DFT results

Formula	Symmetry	Case	observed	Theory	Remark	Result
cubic BaZrO3	Pm-3m	In substituting for Ba, 1 in 7	-	LDA	-	lattice parameter along the a axis 4.158 Å; relative change in mean atomic volume -0.194 %
cubic SrF2	Fm-3m	(311) surface, 10.6 Å film	SrF2 (fluorite, Fm-3m): surface energy 0.42 J/m² (controlled cleavage)	PBE	-	surface energy 0.80 J/m2
GeO12Si4Sn	#5	-	-	SCAN	-	conduction-band effective mass 0.60 m0
ordered Mg0.5Cd0.5Cl2	-	neutral vacant Mg site in a sheet, periodic cell with 24 atoms	-	PBEsol	-	net spin magnetisation per cell 2 Bohr magnetons; highest spin magnetic moment among all atomic sites 0.190 Bohr magnetons
Bi4Sb2Te9	C2/m	sheet, 2 layers	-	LDA	-	electron affinity (EA) 4.65 eV
CdFPZn	#187	Se substituting for P, sublattice concentration 1/8	-	LAK	doubtful: the cell isn't fully relaxed	DOS near EF (about ±0.4 eV) 0.047 states/eV per atom
C2Na2Pd	#164	Ag substituting for Pd, sublattice concentration 1/6	undoped C2Na2Pd (P-3m1): smallest direct gap 2.09 eV (powder, diffuse reflectance)	HSE06	-	computed largest Eg near the Fermi energy 1.095 eV; computed energy of the lowest unoccupied state relative to the highest occupied state 0.000 eV
MoTa	#65	Fe substituting for Mo, dopant: Fe, 25%	-	PBE	-	lattice parameter along the a axis 3.207 Å; length of lattice vector b 4.627 Å; c-axis lattice parameter 4.424 Å; avg. dopant–NN distance (8 neighbors) 2.773 Å; relative change in mean atomic volume -2.980 %
BiSe4Y3	#221	-	-	MACE-MPA-0 (machine-learned potential)	-	atomic volume 25.5 Å³/atom
NbNi2Al	Fm-3m	(110) surface, 8.4 Å film	-	r²SCAN	-	DOS near EF (about ±0.2 eV) 0.738 states/eV per atom
Au2Pb	#141	neutral vacant Pb site, in-plane strain: -0.8% biaxial, plane: (001), cell size: 24 atoms, μ_Pb at the Pb-rich limit	-	PBEsol	-	defect formation enthalpy ΔHf 0.95 eV
ordered Al0.2In0.4Ga0.4P	#119	-	-	LDA	-	orientationally averaged effective hole mass (harmonic average) 0.203 m0; ω_max(Γ) of the simulation cell 440.7 cm^-1; ΔH_mix relative to In3Ga2P5 (I-4m2) and Al3Ga2P5 (I-4m2) 6.941 meV atom⁻¹
MoReS4	#6	2D sheet, number of layers: 2	-	PBE+D3(BJ)	-	workfunction 4.38 eV
HfSe2SnTe2	#6	-	-	r²SCAN+D3(BJ)	-	atomic volume 29.5 Å³/atom
MgO	Fm-3m	(001) surface, 12.6 Å film	MgO (rocksalt, Fm-3m): electron affinity 0.85 eV (300 K)	PBE+D3	-	electron affinity (EA) 1.14 eV
ordered Na0.25Li0.75H	#221	-	-	PET-OMAD-S (machine-learned potential)	-	atomic volume 9.7 Å³/atom
rucklidgeite (Bi2PbTe4)	-	2D sheet, number of layers: 2	-	r²SCAN+rVV10	-	ionization potential (IP) 5.26 eV
tetragonal BCr(110) slab	-	film 5.1 angstroms in thickness	-	PBEsol	-	DOS near EF (about ±0.4 eV) 0.733 states/eV per atom
In2Ga3AlAs5P	P1	-	-	LDA	-	atomic volume 23.4 Å³/atom
rhombohedral NaNbO3(11-20) slab	#161	film 8.1 angstroms in thickness	-	LDA	-	average nearest-neighbor distance ⟨dNN⟩ 1.932 Å; film thickness (nucleus to nucleus) 8.817 Å; closest atom–atom distance 1.728 Å
rock-salt InSe	Fm-3m	(110) surface, 6.3 Å film	-	PBE	doubtful	DOS near EF (about ±0.2 eV) 0.379 states/eV per atom
Ta4VC5	Immm	-	-	PBEsol	-	formation enthalpy -0.62 eV per atom
ordered Ba0.5Sr0.5Zr0.5Ti0.5O3	#6	-	-	MACE-MPA-0 (machine-learned potential)	-	ω_max(Γ) of the simulation cell 749.9 cm^-1
beta-MoSi2	#180	-	MoSi2 (I4/mmm): formation enthalpy -31.48 kcal/mol (298 K)	rSCAN	doubtful: it includes the strain energy of another functional's geometry	formation enthalpy -0.43 eV per atom